Calculated properties

PBEsol predicts that Sc4InN5 (space group R-3m) (-1.6% biaxial strain in the (0001) plane) has a calculated band gap of 0.29 eV. Measurements on SrMn2As2 (trigonal CaAl2Si2-type, P-3m1) find an ordered moment of 3.6 μB (for Mn, neutron diffraction). LDA predicts that SrMn2As2 (space group P-3m1) (spins ferromagnetic) has a density of states within about 0.4 eV of the Fermi level of 0.825 states/eV per atom, a spin polarisation near the Fermi level of -1.19 % and a largest spin moment on one atom of 2.099 μB. PBEsol predicts that Sb4SeS (space group Pc, No. 7) has a mean distance from the Sb site to its first shell of neighbours of 3.086 Å. Experimentally, unstrained Cu2O (cubic, Pn-3m) has a density of 6 g/cm³ (298 K). PBEsol gives dicopper oxide (space group R-3m, No. 166) (-1.2% uniaxial strain parallel to [1-100]) a lattice constant a of 6.279 Å, a lattice constant c of 10.53 Å, a density of 3.920 g/cm³, a mean distance to the nearest neighbour of 1.837 Å, a shortest distance from O to its first shell of neighbours of 1.828 Å and a longest distance from O to its first shell of neighbours of 1.882 Å.